compound & symmetry & case & theory & remark & ΔE$_{f}$ [eV per atom] & observed \\
\hline
In2TeSe & R3m & - & DFT (r2SCAN) & - & -0.44 & - \\
Ti$_{2}$Ta$_{2}$Ru$_{2}$Co$_{3}$Ni$_{3}$ & R3m, no. 160 & 1 + 1 superlattice & BEEF-vdW & doubtful: it includes the strain energy of another functional's geometry & -0.21 & - \\
YCu2Ni2In & P-4m2 & 2 + 2 superlattice & vdW-DF-cx & doubtful: it includes the strain energy of another functional's geometry & -0.35 & - \\
Ag$_{2}$InGaO$_{4}$ & P2/m, no. 10 & 1 + 1 superlattice & r2SCAN+D4 & doubtful: it includes the strain energy of another functional's geometry & -1.36 & - \\
BaSrOTe & Pma2, no. 28 & 2 + 2 superlattice & MACE-MPA-0+D3(BJ) (machine-learned potential) & - & -2.30 & - \\
CaZnOS & P63mc & - & DFT (r2SCAN) & - & -2.11 & - \\
EuGe2-type BaSi$_{2}$ & - & - & DFT (PBEsol) & - & -0.42 & BaSi2 (Pnma): formation enthalpy -140 kJ/mol (powder, Knudsen effusion vapour pressures) \\
orthorhombic Cu$_{2}$GeSe$_{3}$ & - & - & DFT (r2SCAN) & - & -0.30 & formation enthalpy -173.9 kJ/mol (298 K, EMF) \\
TiCo2AsP & P3m1 & 3 + 3 superlattice & DFT (PBEsol) & - & -0.70 & - \\
rock-salt YN & Fm-3m & - & PET-OMat-S (machine-learned potential) & - & -1.79 & formation enthalpy -71.5 kcal/mol, or -1.55 eV/atom (fcc, 298 K) \\
ordered Al$_{0.5}$Ga$_{0.5}$Te & P4/nmm, no. 129 & 4 + 4 superlattice & SevenNet-0 (machine-learned potential) & - & -0.21 & - \\
LuNbCo4 & F-43m & - & MACE-MPA-0 (machine-learned potential) & - & -0.17 & - \\
ordered MoAs$_{0.5}$P$_{0.5}$ & Pmm2, no. 25 & 1 + 1 superlattice & DFT (r2SCAN) & - & -0.48 & - \\
ordered Al$_{0.5}$In$_{0.5}$B$_{2}$ & Pmmm, no. 47 & 1 + 1 superlattice & PBEsol+SOC & - & 0.32 & - \\
Sr$_{4}$CaCdN$_{2}$Bi$_{2}$ & P4/mmm, no. 123 & 1 + 1 superlattice & DFT (PBEsol) & - & -0.83 & - \\
MnFeCo2Ge2 & P21/c & 2 + 2 superlattice & DFT (r2SCAN) & - & -0.13 & - \\
NiAs-type SnCu & - & - & PET-OMAD-S (machine-learned potential) & - & -0.06 & - \\
Cd$_{5}$Y & Cmmm, no. 65 & - & PET-OMat-S (machine-learned potential) & - & -0.19 & - \\
HfInN$_{2}$ & P4/nmm, no. 129 & 4 + 4 superlattice & DFT (PBEsol) & - & -0.81 & - \\
Zr$_{3}$Ti$_{3}$CN$_{2}$ & P31m, no. 157 & 1 + 1 superlattice & hybrid DFT (HSE06) & doubtful & -1.09 & - \\
HfIrSi & Pnma & - & DFT (PBEsol) & - & -1.13 & - \\
Y$_{2}$ZnAl & P4/mmm, no. 123 & - & DFT (r2SCAN) & - & -0.45 & - \\
Cu$_{4}$Ge$_{2}$Se$_{3}$S$_{3}$ & Pmm2, no. 25 & 2 + 2 superlattice & TM & doubtful: it includes the strain energy of another functional's geometry & -0.22 & - \\
TaWRu$_{4}$In$_{2}$ & P$\bar{3}$m1, no. 164 & 3 + 3 superlattice & DFT (r2SCAN) & - & -0.16 & - \\
Ti$_{2}$TaNbBi$_{2}$ & P2$_{1}$/m, no. 11 & 2 + 2 superlattice & DFT (r2SCAN) & - & 0.01 & - \\
Nb$_{2}$Ru$_{4}$TiAl & P4/mmm, no. 123 & 2 + 2 superlattice & PET-OMat-S (machine-learned potential) & - & -0.51 & - \\
CsBiTe$_{2}$ & R3m, no. 160 & - & rMS-RPBEl & - & -0.60 & - \\
Zr$_{8}$TeSe$_{2}$S & Cm, no. 8 & 1 + 1 superlattice & r2SCAN+SOC & doubtful: it includes the strain energy of another functional's geometry & -0.96 & - \\
chalcopyrite ZnSnAs$_{2}$ & - & - & DFT (PBEsol) & - & -0.15 & formation enthalpy -58.6 kJ/mol \\
CuAu-ordered CuInS$_{2}$ & - & - & PBEsol+D3(BJ) & - & -0.55 & CuInS2 (I-42d): formation enthalpy -221.7 kJ/mol, or -0.5744 eV/atom \\
FePtCo$_{2}$Mn$_{4}$Pd$_{4}$ & P1, no. 1 & 2 + 2 superlattice & MACE-MPA-0 (machine-learned potential) & not the ground state & -0.05 & - \\
NbMoWAl & P4/mmm & 2 + 2 superlattice & r2SCAN+SOC & - & -0.01 & - \\